Crystal; Symmetry; System; Theory; Remark; Ionization energy [eV]; observed
α-GeSe; Pnma, orthorhombic; sheet, 2 layers; optB88-vdW; -; 4.7; GeSe (orthorhombic (GeS-type, Pnma)): ionisation energy = 5.47 eV (photoemission)
Sb2Ge3O9; -; sheet; PBEsol+D3; -; 6.1; -
ordered Ga₀.₅Al₀.₅As; P3m1, trigonal; (11-20) facet, 4.0 Å film; DFT (LDA); -; 5.7; -
ordered Na₀.₅Li₀.₅SbSe₂; Cm, monoclinic; (010) facet, 14.3 Å film; HSE06@PBE; -; 4.9; -
C; -; P substitutional (PC) in a sheet, 3.12% P; DFT-PBE; -; 4.4; -
chalcopyrite MgSiAs2; I-42d; (110) surface, 6.3 Å film; DFT-PBE; -; 5.0; -
ordered Ga₀.₂Al₀.₈P; I-4, tetragonal; (100) facet, 13.1 Å film; PBEsol+D3(BJ); -; 5.6; -
InGaAs2; Pmn21; (100) surface, 8.3 Å film; DFT-PBEsol; -; 5.2; -
PbCa₂F₆; P-3m1, trigonal; (10-10) facet, 7.0 Å film; PBE0@PBE; -; 8.5; -
Ga₂AlB₃N₆; Cm, monoclinic; (010) facet, 8.6 Å film; SCAN; doubtful: the cells may differ in a second way, such as a distortion that only some of them made, so their differences needn't come from the stated change; 5.5; -
Zn₂CdSSe₂; Cm, monoclinic; (010) facet, 8.1 Å film; DFT-PBEsol; -; 5.8; -
SnMgO₂; P2₁/m, monoclinic; (010) facet, 5.3 Å film; DFT-r2SCAN; -; 4.6; -
2H-WTe₂; P6₃/mmc, hexagonal; sheet, 2 layers; DFT (LDA); -; 4.9; -
AuTeI; P2₁/c, monoclinic; (001) facet, 10.7 Å film; DFT-PBEsol; -; 5.8; -
GaInNSb; P3m1, trigonal; (11-20) facet, 3.9 Å film; DFT-PBEsol; -; 5.0; -
diamond-cubic Ge; Fd-3m, cubic; (001) facet, 5.7 Å film, hydrogen-capped; DFT-PBEsol; -; 5.1; -
PtK₂C₂; -; (11-20) film, about 10 Å thick (on the ordered crystal's own axes), with Rb for the outermost K; HSE06@PBE; -; 2.7; -
orthorhombic BaCl₂; Pnma, orthorhombic; (010) facet, 9.4 Å film; PBEsol+D3; -; 6.8; -
B₂NP; R3m, rhombohedral; (11-20) facet, 8.7 Å film; HSEsol; -; 5.3; -
Sn₂HfS₆; R-3, rhombohedral; sheet, 1 layer; r2SCAN+rVV10; -; 7.1; -
CdCl2; R-3m; sheet, 3 layers; PBE+D3(BJ); -; 8.0; -
zinc-blende CdSe; F-43m; (110) surface, 6.4 Å film; DFT-PBEsol; -; 5.6; CdSe (phase not stated): ionisation energy = 6.62 eV (single crystal, (110) face, 1x1 surface)
Si₂N₂O; Cmc2₁, orthorhombic; (010) facet, 8.3 Å film; DFT (LDA); -; 6.8; -
MoV₂O₈; -; sheet; DFT-HSE06; doubtful; 9.4; -
Cd₂HgS₂Se; P3m1, trigonal; (11-20) facet, 4.2 Å film; HSEsol; -; 6.3; -
KSbO₂; C2/c, monoclinic; (001) facet, 6.9 Å film; DFT-PBEsol; -; 4.5; -
ordered W₀.₅Mo₀.₅O₃; Pmc2₁, orthorhombic; sheet, 2 layers; rev-vdW-DF2; doubtful; 9.0; -
ZnCo3Br8; -; sheet; DFT-r2SCAN; -; 6.8; -
t-HfO₂; -; (100) facet, 7.2 Å film; DFT (LDA); -; 6.3; -
baddeleyite-type NbNO; -; (010) facet, 10.0 Å film; vdW-DF-cx; -; 3.0; -
MgO; -; (110) film, about 12 Å thick; TPSS; -; 4.6; -
AlGaScN₃; P3m1, trigonal; (11-20) facet, 9.2 Å film; HSEsol; -; 5.1; -